Q: What does revPBE+D3 give for stibnite Sb2S3 [No. 62] (remark: without LO-TO splitting)?
A: The highest zone-center phonon is 327 cm-1.

Task: estimate the PBE+D3 result for tiemannite (HgSe).
Answer: volume 29.4 Å³/atom
Measurements on HgSe (F-43m) find a volume of 28.07 Å³/atom (diffraction).

Task: estimate the r²SCAN+rVV10 result for B35 FeGe.
Answer: cohesive energy 4.50 eV per atom

Q: What does B3LYP give for Sr4V2O4(Se2O5)(SeO3)4 [Fdd2] (on the r2SCAN structure)?
A: The theoretical band gap is 4.45 eV.
When it is measured, the band gap is 2.66 eV (powder, UV-vis diffuse reflectance).

Task: estimate the PBE+D3 result for Y3Fe5O12 [Ia-3d].
Answer: volume 11.8 Å³/atom
In the lab, Y3Fe5O12 (Ia-3d) shows a volume of 11.85 Å³/atom (diffraction).

Q: What does r²SCAN with independent particles and HSE06's gap, where absorption reaches 1 per μm give for Rb2Zn3(SeO3)4 [No. 14] (with r2SCAN cell and atomic positions)?
A: The theoretical optical gap is 5.72 eV.

Task: estimate the HSEsol result for Ca2MgSi2O7 [P-421m].
Answer: theoretical band gap 6.24 eV
As measured, it has an optical gap of 7.0 eV (roughly, between 10 K and room temperature, from the excitation spectra of Eu²⁺).

Task: estimate the HSEsol result for green phase BaEr2CuO5.
Answer: volume 12.9 Å³/atom
When it is measured, the volume is 13.53 Å³/atom (diffraction).

Task: estimate the HISS result for BiCdO2Cl [P21/m] (on the r2SCAN+rVV10 structure).
Answer: theoretical band gap 4.73 eV

Q: What does r²SCANh give for orthoferrosilite (FeSiO3)?
A: The formation energy is -2.44 eV/atom.
When FeSiO3 (Pbca) is measured, the formation enthalpy is -1195 kJ/mol (ferrosilite, 298 K).

Task: estimate the r2SCAN result for rutile (TiO2) (using the r2SCAN-rVV10 relaxed structure).
Answer: electronic permittivity 7.00
In the lab, it shows an electronic permittivity of 7.37 (rutile, weighted mean over directions).

Task: estimate the r²SCAN+rVV10 result for corundum-type Ti2O3 [R-3c].
Answer: theoretical band gap 0.00 eV
Experiment gives it a band gap of 0.1 eV (corundum, approximate, low-temperature insulating phase).

Task: estimate the LAK result for Ag5IO6 [No. 167].
Answer: lattice constant a 6.036 Å and lattice constant c 32.852 Å
In experiments on Ag5IO6 (R-3c), a = 5.937, c = 32.147 Å (diffraction).

Task: estimate the r2SCAN result for Cu2CoSnS4 [I-42m].
Answer: lattice constant a 5.388 Å and lattice constant c 10.710 Å
Measurements on it find a = 5.402, c = 10.805 Å (stannite, 300 K).

Q: What does revPBE give for CsMnBr3 [P63/mmc]?
A: The bulk modulus is 8 GPa.

Q: What does r²SCAN, corrected for spin-orbit coupling give for IrSi3 [No. 186]?
A: The formation energy is 0.10 eV/atom.